[r²SCAN] Cd7Zn8GeSe8S8 (P1): volume = 23.9 Å3/atom
[r²SCAN] YRhIn (P-62m, no. 189): theoretical density = 8.03 g/cm3, E_hull (compound itself excluded from the hull) = 6 meV/atom, cohesive energy = 4.82 eV atom⁻¹, electronic DOS g(EF) = 0.59 per eV per atom
[r²SCAN] CsGaO2 (1 1 1) (Fd-3m, no. 227): VBM depth below vacuum = 3.37 eV
[r²SCAN] Cd4TeSe3 (Pmm2), (010) surface: specific surface energy = 0.32 J/m²
[r²SCAN] Ti6O7 (C2/m): theoretical density = 4.79 g/cm3, E_hull (compound itself excluded from the hull) = 36 meV/atom, cohesive energy = 6.60 eV atom⁻¹, electronic DOS g(EF) = 0.25 per eV per atom
[r²SCAN] Sc7NbW12O48 (P1, no. 1): theoretical density = 4.48 g/cm3, E_hull (compound itself excluded from the hull) = 30 meV/atom, cohesive energy = 6.65 eV atom⁻¹
[r²SCAN] B1 rubidium bromide (1 0 0): specific surface energy = 0.12 J/m²
[r²SCAN] NiPd3Sb2 (Cmc21, no. 36), interstitial hydrogen: interstitial hydrogen binding energy = -0.18 eV, relaxation volume Ω_rel of an interstitial hydrogen atom = 2.7 Å^3, net spin moment change of the simulation cell after inserting one hydrogen atom = 0.00 μ_B
[r2SCAN+rVV10] BaSrLaBiO6 (P-1, no. 2): ΔHf = -2.65 eV atom⁻¹
[r²SCAN] CaPt2Zn4 (P42/mnm), (210) surface: specific surface energy = 1.16 J/m²
[r²SCAN] ordered Hf0.75Zr0.25N (R-3m, no. 166): incompressibility = 276 GPa
[r²SCAN] BaPt2Ga3 (Cmcm, no. 63): ΔHf = -0.79 eV atom⁻¹
[r²SCAN] BiScO4 (P2/c), neutral Sc vacancy: vacancy-induced Δμ_tot = 1 μ_B
[r²SCAN] Mn6FeSnN2 (1 0 0) (P4/mmm, no. 123): r2SCAN molecular adsorption energy of H2 = -0.20 eV
[r²SCAN] LuAcO3 (1 2 1) (Pnma, no. 62): specific surface energy = 1.19 J/m²
[GGA-PBEsol] Sc5AsSe4 (Immm, no. 71): theoretical density = 5.20 g/cm3, E_hull (compound itself excluded from the hull) = 22 meV/atom, electronic DOS g(EF) = 0.53 per eV per atom
[GGA-PBEsol] orthorhombic ZnGeN2 (Pna21): volume = 11.3 Å3/atom [observed: volume = 11.40 Å³/atom (diffraction)]
[r²SCAN] Y5Ge3 (10-11) (P63/mcm, no. 193): work function Φ = 3.09 eV
[r2SCAN+rVV10] rocksalt indium arsenide (Fm-3m, no. 225): net magnetic moment μ = 0.00 μB per atom
[r²SCAN] Eu3Ge5 (11-21) (P-62m, no. 189): specific surface energy = 0.70 J/m²
[r2SCAN+DMFT at 600 K with a fixed double counting] CaCu3Ru4O12 (Im-3), double counting: fixed, kelvin: 600: relative DMFT spectral weight of the magnetic ions at the poorer gap edge (taken as 0 for no gap or a gap set by a wide band) = 0.00 %
[HSE] CsTa(PO4)2 (C2/m, no. 12): ΔHf = -2.60 eV atom⁻¹
[r²SCAN] YRhGa (Pnma, no. 62): theoretical density = 7.69 g/cm3, E_hull (compound itself excluded from the hull) = -44 meV/atom, cohesive energy = 5.08 eV atom⁻¹, electronic DOS g(EF) = 0.57 per eV per atom
[r2SCAN+rVV10] Mg2Ni3P (02-21) (R-3m, no. 166), no spin: specific surface energy = 1.83 J/m²
[r²SCAN] epsilon-dititanium nitride: ΔHf = -1.46 eV atom⁻¹ [observed: formation enthalpy = -397.4 kJ/mol (handbook value quoted as experimental)]
[r²SCAN] SrCa3Hf4O12 (Pm): calculated smallest direct gap = 4.97 eV
[r²SCAN] Pt3Si (Pnma), (101) surface: work function Φ = 5.40 eV
[r2SCAN, against HSE06's band edges] Lu2O2(O2) (C2/m, no. 12), interstitial nickel: donor depth below Ec = 4.18 eV, acceptor ionization energy = 1.75 eV, energy separation between the deepest defect level and the nearest band edge = 2.51 eV
[r2SCAN+rVV10] CaCdSe2 (P-4m2, no. 115): volume = 31.5 Å3/atom
[HSE] BaTa2O6 (Pbam): Nv*K* (electrons, HSE06) = 1.5, HSE06 electron effective mass along the lightest direction = 0.88 mₑ, me* (HSE06, heaviest direction) = 3.16 mₑ, minimum same-k energy spacing from the lowest conduction band to the next near the conduction band minimum in HSE06 = 0.16 eV, assured HSE06 conduction-band complexity factor = 1.5, assured electron density-of-states effective mass (HSE06) = 2.12 mₑ
[HSE] ordered Cd0.25Zn0.75Se (P-43m, no. 215): ΔHf = -0.83 eV atom⁻¹
[r²SCAN] CaCu5-type ThFe5: net magnetic moment μ = 1.93 μB per atom